W2SSeTe2 (space group P3m1, No. 156), sulfur-site chlorine (Cl_S), 1 in 4
functional: HSE06+D3(BJ)
calculated largest spacing between adjacent energy levels near the Fermi level: 0.369 eV
calculated highest occupied to lowest unoccupied eigenvalue gap: 0.000 eV

K6MnTe4 (space group P63mc, No. 186), neutral tellurium vacancy defect (Vac_Te) (8-fold site), 44-atom cell
functional: DFT (r2SCAN)
calculated largest spacing between adjacent energy levels near the Fermi level: 1.189 eV
calculated highest occupied to lowest unoccupied eigenvalue gap: 0.498 eV

MgGd3AlS7 (space group P63, No. 173)
functional: hybrid DFT (HSE06)
calculated largest spacing between adjacent energy levels near the Fermi level: 3.335 eV
calculated highest occupied to lowest unoccupied eigenvalue gap: 3.335 eV
max. atomic spin moment ms: 7.016 μB

Mg3Nb2O8 (space group C2/m, No. 12)
functional: hybrid DFT (HSE06)
calculated largest spacing between adjacent energy levels near the Fermi level: 5.965 eV
calculated highest occupied to lowest unoccupied eigenvalue gap: 5.965 eV

MgZn3SeTe3 (space group R3m, No. 160), selenium-site iodine (I_Se), 1 in 4
functional: hybrid DFT (HSE06)
calculated largest spacing between adjacent energy levels near the Fermi level: 2.027 eV
calculated highest occupied to lowest unoccupied eigenvalue gap: 0.000 eV

SrPbHf2O6 (space group Amm2, No. 38), hafnium-site bismuth (Bi_Hf), 1 in 6
functional: hybrid DFT (HSE06)
calculated largest spacing between adjacent energy levels near the Fermi level: 2.016 eV
calculated highest occupied to lowest unoccupied eigenvalue gap: 0.845 eV
cell spin magnetic moment: 1 μB
max. atomic spin moment ms: 0.174 μB

AgGaTe2 (space group I-42d), Y substituting for Ag, 1 in 8
functional: vdW-DF3-opt1
calculated largest spacing between adjacent energy levels near the Fermi level: 0.236 eV
calculated highest occupied to lowest unoccupied eigenvalue gap: 0.000 eV
expt.: undoped AgGaTe2 (chalcopyrite, I-42d): band gap 1.32 eV (300 K)

epsilon-InSe, indium-site copper (Cu_In) (site 2 of 2), 1 in 16
functional: hybrid DFT (HSE06)
calculated largest spacing between adjacent energy levels near the Fermi level: 0.564 eV
calculated highest occupied to lowest unoccupied eigenvalue gap: 0.444 eV
expt.: undoped InSe (P-6m2): band gap 1.31 eV (4 K, near-band-edge photoluminescence peak)

Ge6SnSe8, 2D sheet
functional: hybrid DFT (HSE06)
calculated largest spacing between adjacent energy levels near the Fermi level: 1.191 eV
calculated highest occupied to lowest unoccupied eigenvalue gap: 1.191 eV

In3Al5PAs7 (space group Pm, No. 6), neutral arsenic vacancy defect (Vac_As) (site 2 of 7), 32-atom cell
functional: DFT (r2SCAN)
calculated largest spacing between adjacent energy levels near the Fermi level: 0.493 eV
calculated highest occupied to lowest unoccupied eigenvalue gap: 0.000 eV

Li2TeCl6 (space group P-31m, No. 162), neutral lithium vacancy defect (Vac_Li), 27-atom cell
functional: rVV10
calculated largest spacing between adjacent energy levels near the Fermi level: 2.601 eV
calculated highest occupied to lowest unoccupied eigenvalue gap: 0.000 eV

Y3AlO6 (space group R-3), neutral Al vacancy (site 1 of 2), 40-atom cell
functional: hybrid DFT (HSE06)
calculated largest spacing between adjacent energy levels near the Fermi level: 5.451 eV
calculated highest occupied to lowest unoccupied eigenvalue gap: 0.000 eV
cell spin magnetic moment: 3 μB
max. atomic spin moment ms: 0.362 μB

Cd4Zn4SSe7 (space group Pm)
functional: evGW0@r2SCAN
calculated largest spacing between adjacent energy levels near the Fermi level: 1.869 eV
calculated highest occupied to lowest unoccupied eigenvalue gap: 1.869 eV

CrF5 (space group Pbcm, No. 57)
functional: hybrid DFT (HSE06)
remark: doubtful
calculated largest spacing between adjacent energy levels near the Fermi level: 2.916 eV

MgHg2STe2 (space group Cm, No. 8)
functional: WC
calculated largest spacing between adjacent energy levels near the Fermi level: 0.217 eV
calculated highest occupied to lowest unoccupied eigenvalue gap: 0.217 eV

Rb2NaInI4 (space group P2/m), S substituting for I (next to 2 In, 1 Na and 3 Rb), 1 in 16
functional: DFT (r2SCAN)
calculated largest spacing between adjacent energy levels near the Fermi level: 2.263 eV
calculated highest occupied to lowest unoccupied eigenvalue gap: 0.211 eV

Ba2CaPd3O6 (space group Fmmm, No. 69), palladium-site antimony (Sb_Pd) (site 2 of 2), 1 in 6
functional: hybrid DFT (HSE06)
calculated largest spacing between adjacent energy levels near the Fermi level: 2.550 eV
calculated highest occupied to lowest unoccupied eigenvalue gap: 2.550 eV
cell spin magnetic moment: 1 μB
max. atomic spin moment ms: 0.694 μB

NiAs-type BaO (space group P63/mmc, No. 194), barium-site lutetium (Lu_Ba), 4.17% Lu
functional: hybrid DFT (HSE06)
remark: doubtful: the k-mesh, or the interpolation on it, may be too coarse
calculated largest spacing between adjacent energy levels near the Fermi level: 3.425 eV
cell spin magnetic moment: 1 μB
max. atomic spin moment ms: 0.011 μB
expt.: undoped BaO (rocksalt, Fm-3m): band gap 4.0 eV

Li3NbO4 (space group I-43m, No. 217), niobium-site germanium (Ge_Nb), 1 in 4
functional: DFT (r2SCAN)
calculated largest spacing between adjacent energy levels near the Fermi level: 4.143 eV
calculated highest occupied to lowest unoccupied eigenvalue gap: 0.000 eV

NiWO4 (space group P2/c, No. 13)
functional: hybrid DFT (HSE06)
remark: not the ground state
calculated largest spacing between adjacent energy levels near the Fermi level: 3.439 eV
calculated highest occupied to lowest unoccupied eigenvalue gap: 3.439 eV
max. atomic spin moment ms: 1.731 μB
expt.: band gap 2.97 eV (wolframite), ordered moment 2.25 μB (for Ni, by neutron diffraction, on a single crystal)

thortveitite-type scandium disilicate, Na substitutional on Sc, 1 in 6
functional: hybrid DFT (HSE06)
calculated largest spacing between adjacent energy levels near the Fermi level: 5.376 eV
calculated highest occupied to lowest unoccupied eigenvalue gap: 0.441 eV
cell spin magnetic moment: 2 μB
max. atomic spin moment ms: 0.308 μB

MgIn2Se4 (space group Fd-3m, No. 227), neutral selenium vacancy defect (Vac_Se), 28-atom cell
functional: hybrid DFT (HSE06)
calculated largest spacing between adjacent energy levels near the Fermi level: 1.430 eV
calculated highest occupied to lowest unoccupied eigenvalue gap: 1.430 eV

CoTcCl6 (space group P-31m, No. 162), neutral chlorine vacancy defect (Vac_Cl), 24-atom cell
functional: hybrid DFT (HSE06)
remark: doubtful
calculated largest spacing between adjacent energy levels near the Fermi level: 1.096 eV

ordered Ga0.625Al0.375N (space group Pm, No. 6), gallium-site indium (In_Ga) (site 2 of 5), 20% In
functional: SCAN0
calculated largest spacing between adjacent energy levels near the Fermi level: 4.034 eV
calculated highest occupied to lowest unoccupied eigenvalue gap: 4.034 eV

GaAlPAs (space group Pmm2, No. 25)
functional: PBE0-1/3
calculated largest spacing between adjacent energy levels near the Fermi level: 3.000 eV
calculated highest occupied to lowest unoccupied eigenvalue gap: 3.000 eV

InGa2Al3P6 (space group P-4m2, No. 115)
functional: r2SCAN+D3(BJ)-ATM
calculated largest spacing between adjacent energy levels near the Fermi level: 1.861 eV
calculated highest occupied to lowest unoccupied eigenvalue gap: 1.861 eV

InGa5P4As2 (space group Pm, No. 6), neutral gallium vacancy defect (Vac_Ga) (site 3 of 5), 24-atom cell
functional: hybrid DFT (HSE06)
calculated largest spacing between adjacent energy levels near the Fermi level: 0.232 eV
calculated highest occupied to lowest unoccupied eigenvalue gap: 0.000 eV

ordered Cd0.625Zn0.375Se (space group Cm, No. 8)
functional: evGW0@r2SCAN
calculated largest spacing between adjacent energy levels near the Fermi level: 1.683 eV
calculated highest occupied to lowest unoccupied eigenvalue gap: 1.683 eV

Fischer's salt (K3CoN6O12)
functional: hybrid DFT (HSE06)
calculated largest spacing between adjacent energy levels near the Fermi level: 4.585 eV
calculated highest occupied to lowest unoccupied eigenvalue gap: 4.585 eV

Ga2Al2AsSb3 (space group Pm)
functional: r2SCAN+D3(BJ)-ATM
calculated largest spacing between adjacent energy levels near the Fermi level: 0.788 eV
calculated highest occupied to lowest unoccupied eigenvalue gap: 0.788 eV

MgCd2SeTe2 (space group Cm, No. 8), neutral selenium vacancy defect (Vac_Se) (next to 2 Cd and 2 Mg), 36-atom cell
functional: HSE12
calculated largest spacing between adjacent energy levels near the Fermi level: 2.124 eV
calculated highest occupied to lowest unoccupied eigenvalue gap: 2.124 eV

β-Li3TaO4, lithium-site palladium (Pd_Li) (site 1 of 3), 1 in 12
functional: vdW-DF
remark: doubtful
calculated largest spacing between adjacent energy levels near the Fermi level: 1.401 eV
expt.: undoped Li3TaO4 (C2/c): smallest direct gap 4.85 eV (diffuse reflectance)